Re3Ir (#221), (001) in-plane biaxial strain of -1% by PET-OMat-S (machine-learned potential) -> strain-induced change in total energy 4.356 meV per atom, mean in-plane stress (negative in compression) -4.765 GPa
Po (#166) by HSE03 -> computed E_gap 0.0 eV [experiment: band gap = 0 eV (β, simple rhombohedral, metallic, no gap)]
NpCo2 (Fd-3m) by DFT-PBEsol (remark: doubtful: the run may have ended in a false, metastable or unconverged electronic or spin state) -> net magnetic moment μ 0.0 μB per atom
Pb2MgZnTe4 (Pm) by DFT (LDA) -> directionally averaged hole effective mass (harmonic mean) 0.478 m_e
SrCu2F6 (#12) by hybrid DFT (HSE06) -> computed E_gap 0.0 eV
C14H12O8S4 (#2), uniaxial strain ε = +0.5% along [001] by r²SCAN+D3(BJ) (remark: doubtful) -> CBM effective mass 3.15 m_e
Fr2AsOF5 (#107), under an applied pressure of 6 GPa by r²SCAN+D3(BJ) -> CBM effective mass 0.69 m_e
CS2 (Pbcn) by EV93 (remark: doubtful) -> CBM effective mass 1.85 m_e
CsCl-type YSb (Pm-3m) by vdW-DF-cx -> electronic density of states near the Fermi level (within about 0.2 eV) 0.936 states/eV per atom
KAgCl3 (#167), (0001) in-plane biaxial strain of -0.8% by DFT-PBEsol -> mean atomic volume 25 A^3/atom
TiFe2In (#123) by DFT (r2SCAN) (remark: doubtful: it relaxed to a cell whose proportions differ from the given one's by over 8%) -> mean atomic volume 15 A^3/atom
D023 MnPd3, (001) in-plane biaxial strain of -1.5% by DFT (r2SCAN) -> mean atomic volume 15 A^3/atom [experiment: unstrained MnPd3 (I4/mmm): volume = 14.83 Å³/atom (diffraction)]
Cd3GeS3Te (#38) by hybrid DFT (HSE06) (remark: doubtful: it includes the strain energy of another functional's geometry) -> formation enthalpy -0.5 eV per atom
Ru2Ir9Co (P4/mmm), -0.5% biaxial strain in the (100) plane by DFT-PBEsol -> computed E_gap 0.0 eV
NbF4 (#139) by r²SCAN+rVV10 -> elastic stiffness coefficient c33 42.71 GPa, elastic stiffness coefficient c44 20.89 GPa, isotropic Poisson ratio (VRH) 0.225
MgBi2Te4 (#166) by r²SCAN+D3(BJ) -> computed direct band gap 1.024 eV
Ga8Pb (#139) by SevenNet-l3i5 (machine-learned potential) -> softest optical mode frequency at q = 0 (negative if unstable) -31.75 cm^-1
MgHf3C (Pm-3m) by hybrid DFT (HSE06) (remark: doubtful: it includes the strain energy of another functional's geometry) -> formation enthalpy -0.4 eV per atom
MgCu2F12 (#115), under an applied pressure of 2 GPa by r²SCAN+D3(BJ) -> mean atomic volume 12 A^3/atom
KMgAsO4 (#82) by WC -> CBM effective mass 0.53 m_e
Ni2AuIn4 (#166) by AM05 (remark: doubtful: it includes the strain energy of another functional's geometry) -> formation enthalpy -0.1 eV per atom
LiICl2 (#194) by DFT (LDA) (remark: doubtful: the gap is so narrow that the bands may be inverted) -> directionally averaged hole effective mass (harmonic mean) 0.765 m_e
TiCo2B4 (#71) by WC -> electronic density of states near the Fermi level (within about 0.2 eV) 0.447 states/eV per atom
Al3GaSe6 (#8) by DFT (LDA) -> directionally averaged hole effective mass (harmonic mean) 0.518 m_e